Simulation summary

We ran DFT-PBEsol on silver antimony selenide (AgSbSe$_2$) in P3m1 (at 2 gigapascals) and found that its mean atomic volume is 27.6 A^3/atom.
When gallium oxide (Ga$_2$O$_3$) in Pna2$_1$ (same cell size and shape as Al$_2$O$_3$) is calculated with DFT-PBEsol, the theoretical E$_g$ is 3.37 eV. Experiment gives unstrained Ga2O3 (κ, Pna21) a band gap of 4.9 eV.
We ran DFT-PBEsol on Ga$_4$AlP$_3$As$_2$ in Cm and found that its mean atomic volume is 21.1 A^3/atom.
When W$_2$Mo$_2$S$_7$Se in P3m1 (-1% isotropic strain within the (0001) plane) is calculated with GFN1-xTB (tight binding) (remark: doubtful: it relaxed to a cell whose proportions differ from the given one's by over 8%), the hole effective mass (harmonic mean over directions) is 0.888 m_0, the strain energy E$_s$ is 2.299 meV per atom and the ⟨σ$_∥$⟩ (tension positive) is -2.152 GPa.
When Fe$_2$Co$_3$Pt$_3$ in P4mm (uniaxial [100] strain of +1%, laterally clamped) is calculated with DFT (LDA), the theoretical E$_g$ is 0.00 eV.
When ScTaGa$_2$ in Pmmm is calculated with SCAN, the theoretical E$_g$ is 0.00 eV.
We ran rigid-ion Morse (force field) on tetragonal BaTiO3 in P4mm (+1.5% biaxial strain in the (001) plane) (remark: doubtful) and found that its mean atomic volume is 13.0 A^3/atom. In the lab, unstrained BaTiO3 (P4mm) shows a volume of 12.81 Å³/atom (298 K, diffraction).
When MoSSe in P3m1 (on the lattice of HfSSe) is calculated with rev-vdW-DF2, the mean nearest-neighbour (NN) spacing is 2.538 Å and the mean bond length between the Mo site and its 6 nearest neighbours is 2.563 Å.
We ran DFT-PBEsol on sodium niobate (NaNbO$_3$) in Pm and found that its D$_{calc}$ is 4.404 g/cm³, its mean nearest-neighbour (NN) spacing is 2.013 Å, its lattice parameter along the a axis is 3.947 Å, its lattice parameter b is 3.911 Å, its lattice parameter c is 4.003 Å and its β (conventional cell) is 90.46 degrees. In experiments on NaNbO3 (orthorhombic, Pbcm), the density is 4.55 g/cm³.
We ran DFT-PBE on Au$_4$TiS$_4$ in I-42m (remark: doubtful: it includes the strain energy of another functional's geometry) and found that its formation energy per atom is -0.24 eV/atom.
We ran LDA (VWN) on Fe$_3$PtCo$_2$ in P4/mmm and found that its magnetic moment per atom is 1.99 μB per atom.
When TiTaO4 in P-4m2 (on the lattice of ScTaO4) is calculated with DFT (LDA), the DOS near E$_F$ (about ±0.2 eV) is 0.776 states/eV per atom, the electron spin polarization in an energy window around E$_F$ is 72.51 % and the largest local spin magnetic moment μ$_{spin}$ is 0.616 μ_B.